DFT results

[PBE] Ba2MnS3 [P-6, no. 174] (remark: doubtful: the gap is so narrow that the bands may be inverted): electron effective mass = 0.55 m_e
[HSE06] AsSbSTe2, free-standing 2D crystal (remark: doubtful): ionization potential = 5.96 eV
[PBE] HfTiSe2Te2, sheet, -2% biaxial strain in its plane: mean distance to the nearest neighbour = 2.657 Å, height between the outermost atoms = 3.426 Å, shortest distance from Se to its first shell of neighbours = 2.564 Å, longest distance from Se to its first shell of neighbours = 2.631 Å
[revPBE+D3(BJ)] AuAlO2 [R-3m, no. 166] (remark: doubtful): density of states within about 0.2 eV of the Fermi level = 0.039 states/eV per atom
[GW (G0W0@PBE)] rock-salt AgCl, relaxed from the rocksalt structure: computed band gap = 2.13 eV [experiment: band gap 3.2 eV (indirect)]
[PBE] KMgAs [P4/nmm, no. 129] (remark: without LO-TO splitting): highest zone-center phonon = 289 cm-1
[WC] AlB3P4 [P-43m, no. 215]: computed smallest direct gap = 0.906 eV
[r2SCAN] NaO [Pm-3m, no. 221]: volume = 10.9 Å³/atom [experiment: NaO (P-62m): volume 12.48 Å³/atom (diffraction)]
[r2SCAN] MgZnV2F10 [C2, no. 5]: largest spin moment on one atom = 1.872 μB
[PBEsol] MgCNi3 [Pm-3m, no. 221]: density of states within about 0.2 eV of the Fermi level = 0.855 states/eV per atom
[r2SCAN] ScTaGa2 [Pmm2]: density of states within about 0.2 eV of the Fermi level = 0.631 states/eV per atom, mean Fermi velocity = 3.404 10⁵ m/s
[PBEsol] TiC [P3m1, no. 156]: density of states within about 0.2 eV of the Fermi level = 0.572 states/eV per atom
[SevenNet-l3i5 (machine-learned potential)] Mg3SSe2 [P3m1, no. 156], -1.5% [11-20] uniaxial strain, lateral dimensions fixed: energy relative to the unstrained cell = 1.373 meV/atom, uniaxial stress, positive in tension = -1.143 GPa
[PBEsol] TaNb4C5 [C2/m], +3% uniaxial strain along [010]: longest distance from C to its first shell of neighbours = 2.253 Å, mean transverse strain = -0.731 %
[LDA] rock-salt NaF [Fm-3m, no. 225], -0.75% isotropic strain within the (111) plane: computed band gap = 6.76 eV [experiment: unstrained NaF (Fm-3m): band gap 11.5 eV (approximate value)]
[PBE] TiVC2 [P4/mmm], on the lattice of TiNbC2: resistivity times mean free path, ρλ (in the basal plane) = 11.22 10⁻¹⁶ Ω m², resistivity times mean free path, ρλ (along c) = 8.646 10⁻¹⁶ Ω m²